Computed values

According to SevenNet-0 (machine-learned potential), MgBi₂HfO₆ [R3, No. 146] has an elastic tensor component C44 of 38.67 GPa, a Poisson's ratio from the Hill-averaged bulk and shear moduli of 0.292, a polycrystalline longitudinal elastic wave velocity v_l of 4.030 km/s, a polycrystalline transverse sound velocity of 2.186 km/s and a Θ_D (elastic) of 302.9 K.
According to N12, TiVSi [P4/nmm, No. 129] (uniaxially strained by +2% along [100]) has a calculated VBM–CBM gap of 0.0 eV.
According to DFT-HSE06, CdN₂ [P6/mmm, No. 191] has a calculated VBM–CBM gap of 0.0 eV.
At the DFT-PBEsol level, Ti₂NbV₂Fe [C2/m, No. 12] shows a compression modulus of 177 GPa.
At the GFN1-xTB (tight binding) level, wurtzite BP [P6₃mc, No. 186] (biaxially strained by -1% in the (0001) plane) shows a volume of 12 Å3/atom. In the lab, unstrained BP (F-43m) shows a volume of 11.68 Å³/atom (diffraction).
At the DFT-r2SCAN level, In₆PSb₅ [Pmm2, No. 25] shows a ΔE_f of -0.2 eV/atom.
According to DFT-r2SCAN, Sn₂GeSi [P-4m2, No. 115] (biaxially strained by -0.5% in the (001) plane) has a calculated VBM–CBM gap of 0.3 eV.
According to PET-OMat-S (machine-learned potential), TiCoPdGa [I-4m2, No. 119] (4 GPa) (remark: without LO-TO splitting) has a maximum zone-center phonon frequency (no LO-TO splitting) of 278 1/cm.
According to DFT-r2SCAN, Sc2Cu3In2 [R-3m] has a volume of 18 Å3/atom.
At the DFT-r2SCAN level, CaAg₂S₂ [P-3m1, No. 164] shows a density of 5.123 g/cc, a mean NN distance of 2.682 angstrom, an a of 4.178 angstrom, a c of 6.861 angstrom and an average of the 6 shortest interatomic distances from the Ca site of 2.865 angstrom.
According to PET-MAD-S 1.6 (machine-learned potential), Na₂AsF₅ [I4mm, No. 107] has a volume of 13 Å3/atom.
According to r²SCAN-L, Hf₃TaC₄ [Pmmm, No. 47] has a DOS within ~0.2 eV of E_F of 0.195 states/eV per atom.